First-principles data

formula  space group  case  functional  remark  result  experiment
SrReO3  C2/m  Nb_{Re} defect, 1 in 6  DD-r2SCANH  -  computed largest spacing between adjacent energy levels near the Fermi level 2.693 eV; computed energy of the lowest unoccupied state relative to the highest occupied state 2.693 eV; net spin magnetic moment per cell 2 μ_B; largest single-site spin moment (m_max) 0.750 μ_B  -
Sc3PTe  P21/m  (010) surface, 3.9 Å film  TM  -  electronic density of states near the Fermi level (within about 0.2 eV) 1.005 states/eV per atom  -
Au5Cu3  P4/mmm  (110) surface, 4.0 Å film  MACE-MPA-0 (machine-learned potential)  -  γ_surf 1.0 J m⁻²  -
Ir2RhCo3  P3m1  -  PBEsol  -  lowest ω_opt(Γ) (< 0 if imaginary) 74.94 1/cm  -
ZrSn3Se8  P2/m  sheet, 1 layer  r2SCAN+D3(BJ)  -  cleavage energy E_cl 0.3 J m⁻²  -
NaBH3  P-1  -  PET-OMAD-S (machine-learned potential)  without LO-TO splitting  highest optical phonon frequency at Γ 2233 1/cm  -
AlB2-type ZrB2  P6/mmm  Na substituting for Zr, 12.5% Na  r2SCAN  -  a 3.163 angstrom; cell length c 3.576 angstrom; average nearest-neighbor distance at the 12-coordinate dopant site 2.569 angstrom; volume change per atom 0.355 %  -
YRe4Si2 (001) surface  P42/mnm  10.3 Å film  r2SCAN  -  mean distance to the closest neighbouring atom 2.504 angstrom; film thickness (nucleus to nucleus) 8.436 angstrom; minimum distance between any two atoms 2.361 angstrom  -
NaSnF2Cl  P21/m  -  PBEsol  -  lowest ω_opt(Γ) (< 0 if imaginary) 42.92 1/cm  -
Sc3PdGa5  P31m  neutral Ga interstitial, 27-atom cell  r2SCAN  -  maximum atomic displacement in the host lattice 1.347 angstrom  -
NaLa2NbO6  R3  Nb_{La}^0 defect (site 2 of 2), 30-atom cell  TM  -  computed largest spacing between adjacent energy levels near the Fermi level 2.034 eV; computed energy of the lowest unoccupied state relative to the highest occupied state 0.831 eV  -
MgZnO2  P4/nmm  -  r2SCAN  -  average volume per atom 10 Å³ per atom  -
In3AlP2Sb2  P1  Si_{Al} defect (next to 3 P and 1 Sb), 1 in 4  PBEsol  doubtful: it includes the strain energy of another functional's geometry  substitutional energy 1.3 eV  -
Y2Al  Pnma  -  WC  -  electronic density of states near the Fermi level (within about 0.4 eV) 0.941 states/eV per atom  -
CdZnTe2  Pmc21  -  HSE06  -  average volume per atom 32 Å³ per atom  -
KLaGeS4  P21  Ge_{S}^0 defect (site 4 of 4), 28-atom cell  HSE06  -  computed energy of the lowest unoccupied state relative to the highest occupied state 1.550 eV  -
Ca2AlTaO6  P21/c  -  r2SCAN  -  computed largest spacing between adjacent energy levels near the Fermi level 4.766 eV; computed energy of the lowest unoccupied state relative to the highest occupied state 4.766 eV  -
Ga2SeTe2  Cc  As_{Se} defect, 1 in 6  PBEsol+D3  doubtful: it includes the strain energy of another functional's geometry  substitutional energy 1.5 eV  -
Y2Hf3Zn2  R3m  Cd_{Zn} defect (next to 4 Hf, 4 Y and 3 Zn), 1 in 8  PET-OMAD-S (machine-learned potential)  -  substitutional energy 0.3 eV  -
BaSn2F5I  Pmma  V_{I}^0 defect, 36-atom cell, from the pure elements  AM05  doubtful: it includes the strain energy of another functional's geometry  ΔE_f 3.1 eV  -
16H polytype of cadmium diiodide  P63mc  nanosheet, 1 layer  r2SCAN+rVV10  -  ionization energy 6.7 eV  -
La2Sb  I4/mmm  -  PBEsol  -  average volume per atom 31 Å³ per atom  volume = 32.32 Å³/atom (diffraction)
Sc3As2Se (001) surface  Immm  11.5 Å film  HSE06  -  computed band gap E_g 0.0 eV  -
RuGeSi  P4/nmm  (100) surface, 10.2 Å film  rev-vdW-DF2  -  WF 5.0 eV  -
Hf6Al2N (111) surface  Fm-3m  10.0 Å film  HSE06  -  electronic density of states near the Fermi level (within about 0.2 eV) 0.662 states/eV per atom  -
Cu3Au-type PdCu3 (311) surface  -  6.6 Å film  r2SCAN+SOC  doubtful: it includes the strain energy of another functional's geometry  γ_surf 1.8 J m⁻²  -
MnRuCoGa (110) surface  F-43m  8.2 Å film  PBEsol  -  total magnetic moment per atom 0.7 μB per atom  -
Ca6VSO7  F-43m  -  r2SCAN  doubtful: it includes the strain energy of another functional's geometry  ΔE_f -2.9 eV atom⁻¹  -
Ni5InTe  P4/mmm  Ni_{Te}^0 defect, 28-atom cell  r2SCAN+rVV10  -  electronic density of states near the Fermi level (within about 0.4 eV) 0.794 states/eV per atom; spin polarization ratio near the Fermi energy -17.99 %; net spin magnetic moment per cell 1.677 μ_B; largest single-site spin moment (m_max) 0.746 μ_B  -
ZnSnS3  R-3  -  rev-vdW-DF2  -  ΔE_f -0.6 eV atom⁻¹  -
LaTaGe  -  (100) slab, about 8 Å thick (on the ordered crystal's own axes), with Y for the outermost La  PBEsol  -  electronic density of states near the Fermi level (within about 0.2 eV) 0.940 states/eV per atom  -
Ca5Mg4Al  P4/mmm  -  TM  doubtful: it includes the strain energy of another functional's geometry  ΔE_f -0.1 eV atom⁻¹  -